Calculated properties

Task: estimate the LDA+SOC result for WS2 (P-6m2) (at 4.5 GPa).
Answer: atomic volume 17.5 Å³ per atom
As measured, WS2 (R3m) at ambient pressure has a volume of 17.74 Å³/atom (diffraction).

Q: What does MACE-MPA-0 (machine-learned potential) give for NbGeO₄ (#82) (keeping the VGeO₄ lattice) (remark: doubtful: it relaxed to a cell whose proportions differ from the given one's by over 8%)?
A: The elastic stiffness coefficient c11 is 19.94 GPa, the elastic stiffness coefficient c12 is 1.06 GPa, the elastic stiffness coefficient c13 is 10.75 GPa, the elastic stiffness coefficient c33 is 19.94 GPa and the elastic stiffness coefficient c44 is -8.73 GPa.

Task: estimate the rMS-RPBEl result for Tl₄RuO₄ (#12).
Answer: magnetic moment per atom 0.22 μB/atom

Task: estimate the r²SCAN+rVV10+SOC result for Y₂RuZnC (#123) (remark: doubtful: it includes the strain energy of another functional's geometry).
Answer: formation energy per atom -0.49 eV/atom

Q: What does r2SCAN give for beta-Zn₂V₂O₇ (#12) ((001) biaxial strain, ε = -1.5%)?
A: The E_strain is 2.353 meV/atom and the average in-plane stress (tensile positive) is -1.942 GPa.

Task: estimate the r²SCAN+rVV10 result for Hf₃S₅Te (#156) ((0001) biaxial strain, ε = +1.2%).
Answer: calculated band gap 0.00 eV

Task: estimate the PBEsol result for delafossite ScCuO₂ (#166).
Answer: calculated direct band gap 2.208 eV
Experiment gives it an optical gap of 3.88 eV (3-layer polytype, powder, UV-vis absorption spectra).

Q: What does SevenNet-0 (machine-learned potential) give for Y2TaCo2 (Immm)?
A: The VRH shear modulus G is 23.25 GPa, the Young's modulus E in the Hill approximation is 64.98 GPa, the Poisson's ratio (Voigt–Reuss–Hill average) is 0.397, the polycrystalline P-wave velocity is 4.066 km s⁻¹, the polycrystalline shear wave velocity is 1.679 km s⁻¹ and the Debye temperature from elastic wave velocities is 211.3 K.

Task: estimate the r²SCAN+D3(BJ) result for As₄Se₂S₃ (#15) ([100] axis strained uniaxially by -2.4%).
Answer: median optical transition energy 3.975 eV, E_strain 3.096 meV/atom and applied uniaxial stress (σ > 0 for tension) -1.611 GPa

Task: estimate the mTASK result for Mg₈SnSi₃O₁₆ (#6).
Answer: CBM effective mass 0.86 m0

Q: What does LDA give for Sr₂ScAgO₆ (#225) (remark: doubtful)?
A: The CBM effective mass is 0.45 m0.

Q: What does r²SCAN+D3(BJ) give for C₂H₅F₆N₂Bi (#14)?
A: The CBM effective mass is 2.00 m0.

Q: What does r2SCAN give for Cu₂ZnGeTe₄ (#40) ([010] axis strained uniaxially by +0.75%)?
A: The longest Zn–X distance (X = first-shell neighbor) is 2.661 Å and the mean strain normal to the load axis is -0.216 %.

Q: What does rVV10 give for Cu₂Bi (#194) (remark: doubtful: it includes the strain energy of another functional's geometry)?
A: The formation energy per atom is 0.37 eV/atom.

Q: What does optB86b-vdW give for Nb₃WCo₂Si₄ (#5)?
A: The density of states within about 0.2 eV of the Fermi energy is 0.550 states/eV per atom.

Q: What does r2SCAN give for CaMgO₄ (#148) (ordered P1̄ structure with 50% unlike-atom pairs)?
A: The CBM effective mass is 1.30 m0.

Q: What does HSE06 give for SnSeTe (#12) ((100) biaxial strain, ε∥ = +1%, ε⊥ = 0)?
A: The calculated band gap is 0.00 eV.

Task: estimate the PBEsol+DMFT result for TiIrCoRu (F-43m).
Answer: highest long-lived on-site d-electron moment in the paramagnetic (PM) phase 1.220 Bohr magnetons, largest instantaneous d-shell moment m_inst 1.716 Bohr magnetons and mass enhancement m*/m 2.559

Q: What does RPA@r²SCAN give for IrSnTe₄ (#10)?
A: The formation energy per atom is -0.25 eV/atom.

Q: What does rVV10 give for C6H14N4O4S2 (P-1) (at 2 GPa)?
A: The atomic volume is 8.9 Å³ per atom.
When C6H14N4O4S2 (P-1) at ambient pressure is measured, the volume is 10.85 Å³/atom (300 K, diffraction).

Task: estimate the LAK result for Zr₄InCdC₂ (#187) (remark: doubtful: it includes the strain energy of another functional's geometry).
Answer: formation energy per atom -0.69 eV/atom

Task: estimate the HSE06 result for CrAl₂S₄ (#2) (remark: doubtful).
Answer: calculated band gap 1.77 eV

Q: What does PBEsol give for Se (#152)?
A: The lowest optical-branch frequency at the BZ center (negative for an imaginary mode) is 127.3 1/cm.

Task: estimate the PBEsol result for Nb₂VW (#123).
Answer: density of states within about 0.2 eV of the Fermi energy 1.202 states/eV per atom, average electron speed at the Fermi level 4.783 10⁵ m/s, VRH shear modulus G 38.69 GPa, Young's modulus E in the Hill approximation 109.5 GPa, elastic stiffness coefficient c11 313.5 GPa and elastic stiffness coefficient c12 158.7 GPa

Task: estimate the AM05 result for Cr₂Fe (#63) (remark: doubtful: it includes the strain energy of another functional's geometry).
Answer: relative total energy (Fmmm phase taken as zero) 44.05 meV/atom

Task: estimate the BLYP result for YbMnSb₂ (#129) (FM configuration) (remark: 4f levels left out).
Answer: calculated band gap 0.00 eV

Q: What does LDA give for NiAs-type BaO (P63/mmc) (-3% biaxial strain in the (10-10) plane)?
A: The atomic volume is 18.9 Å³ per atom.

Task: estimate the LMBJ result for ZnGeP₂ (#39).
Answer: calculated direct band gap 0.868 eV
As measured, ZnGeP2 (chalcopyrite, I-42d) has a smallest direct gap of 2.34 eV (298 K, at Gamma).

Task: estimate the r2SCAN result for MgHg₂ZnSe₄ (#40) (remark: doubtful: it includes the strain energy of another functional's geometry).
Answer: formation energy per atom -0.67 eV/atom

Task: estimate the HSE06 result for In4AlP3Sb2 (Imm2) (at 2 GPa).
Answer: atomic volume 27.1 Å³ per atom

Task: estimate the LDA result for P₂Te₃ (#12).
Answer: density of states within about 0.2 eV of the Fermi energy 0.106 states/eV per atom, VRH shear modulus G 26.04 GPa, Young's modulus E in the Hill approximation 65.77 GPa and Poisson's ratio (Voigt–Reuss–Hill average) 0.263

Task: estimate the PBEsol result for BaZrS₄ (#15).
Answer: atomic volume 29.0 Å³ per atom